{"compound": "Li2O3Se", "space_group": "Cc", "method": "LDA", "remark": "doubtful", "electron effective mass [mₑ]": 1.08}
{"compound": "ordered PbZr0.5Ti0.5O3", "space_group": "Amm2", "method": "PBE", "remark": "doubtful", "electron effective mass [mₑ]": 0.93}
{"compound": "CuAu-ordered InGaP2", "space_group": "P-4m2", "method": "revTPSS", "electron effective mass [mₑ]": 0.09, "measured": "InGaP2 (alloy, F-43m): electron mass = 0.092 m_e (film, optically detected cyclotron resonance)"}
{"compound": "Y2GaAlN4", "space_group": "Pmm2", "method": "LDA", "electron effective mass [mₑ]": 0.58}
{"compound": "BiGeInTe4", "system": "2D sheet, +1% biaxial strain in its plane", "method": "GLLB-SC", "electron effective mass [mₑ]": 0.28}
{"compound": "cubic strontium titanate", "system": "at 4.5 GPa", "method": "PBE", "electron effective mass [mₑ]": 0.55, "measured": "SrTiO3 (Pm-3m): electron mass = 1.3 m_e (density-of-states, degenerate n-type, Schottky barrier tunnelling)"}
{"compound": "Cu2InO4Sc", "space_group": "P2/m", "method": "PBE+U", "electron effective mass [mₑ]": 0.58}
{"compound": "In6O12Te", "space_group": "R-3", "method": "PBE", "electron effective mass [mₑ]": 0.17}
{"compound": "Ge2SeTe", "system": "sheet", "method": "GLLB-SC", "electron effective mass [mₑ]": 0.55}
{"compound": "AlInN3Y", "space_group": "P21", "system": "+3.6% shear strain between [100] and [010]", "method": "PBE", "electron effective mass [mₑ]": 0.39}
{"compound": "Mo2SeS3", "system": "sheet, -1.2% uniaxial strain along a shortest lattice vector", "method": "GLLB-SC", "electron effective mass [mₑ]": 0.55}
{"compound": "ordered Mo0.5W0.5O3", "space_group": "P4mm", "method": "LAK", "remark": "doubtful", "electron effective mass [mₑ]": 0.29}